- ScBa2TaO6 (Pmm2): MACE-MPA-0 (machine-learned potential) mean atomic volume 14.5 A^3/atom
- beryllium (P6_3/mmc), +1.6% equibiaxial strain in (0001): optB86b-vdW mean atomic volume 8.2 A^3/atom [measured: unstrained Be (P63/mmc): volume 8.11 Å³/atom (diffraction)]
- Na2Te (Fm-3m): PBE+D3(BJ) mean atomic volume 31.0 A^3/atom [measured: volume 32.60 Å³/atom (diffraction)]
- intermetallic MnCo4Ni3 (P-4m2), -0.8% equibiaxial strain in (100): PET-OMat-S (machine-learned potential) mean atomic volume 11.0 A^3/atom
- intermetallic CoNi3 (I4/mmm), uniaxially strained by +3% along [001]: EAM (force field) mean atomic volume 11.1 A^3/atom
- NiSi2 (I4/mmm): r2SCAN mean atomic volume 12.5 A^3/atom [measured: NiSi2 (Fm-3m): volume 13.17 Å³/atom (diffraction)]
- CdZnTi2O6 (R3), +0.5% biaxial strain in the (0001) plane: MACE-MPA-0 (machine-learned potential) mean atomic volume 11.5 A^3/atom
- wurtzite indium mononitride: PBEsol mean atomic volume 15.5 A^3/atom [measured: volume 15.39 Å³/atom (diffraction)]